Calculated properties

crystal, symmetry, case, theory, computed bandgap energy [eV], measured
intermetallic Ag3Cu2In, P-6m2, (0001)-plane biaxial strain: +3%, SCAN, 0.00, -
tetragonal Ruddlesden-Popper Sr3Hf2O7, -, (001)-plane biaxial strain: +1.6%, PBE0, 5.86, -
MgLaLuO4, I4mm, -, PBE0@PBE, 5.37, -
wurtzite GaAs, P63mc, -, hybrid DFT (HSE06), 0.97, GaAs (phase not stated): band gap 1.42 eV (crystalline material)
intermetallic NbV, Cmmm, shear strain of +0.75% between the [100] and [001] directions, DFT (r2SCAN), 0.00, -
RuB2 (ruthenium boride), Pmmn, -1% [001] uniaxial strain, AM05, 0.00, "unstrained RuB2 (orthorhombic layered, puckered boron honeycomb, Pmmn): band gap 0 eV (metallic, no gap)"
intermetallic Li2PtGa, F-43m, -, DFT (r2SCAN), 0.00, -
strontiofluorite (SrF2), -, (110)-plane biaxial strain: +0.8%, DFT (PBEsol), 6.78, -
GeSi2O6, C222, (001)-plane biaxial strain: +3%, HSE06@PBE, 6.41, -
Cd2AsCl, P3m1, +2% biaxial strain in the (0001) plane, B3LYP, 0.00, -
La3YAl4O12 (lanthanum yttrium aluminum oxide), Im-3m, 12 GPa, DFT (PBE), 3.46, -
orthorhombic CaTiO3, -, -, revPBE, 2.34, band gap 3.5 eV (powder)
KNaMgF4, I4mm, -3.6% biaxial strain in the (001) plane, GW (G0W0 from PBE), 10.45, -
Hf3CN2, P-3m1, +2% uniaxial strain along [0001], DFT (LDA), 0.00, -
layered hexagonal AlN, P63/mmc, -, HSE06@PBE, 4.71, "AlN (phase not stated): band gap 6.28 eV (5 K, direct, optical absorption)"
LaAgO2, P-6m2, -4.5% biaxial strain in the (0001) plane, DFT (r2SCAN), 0.16, -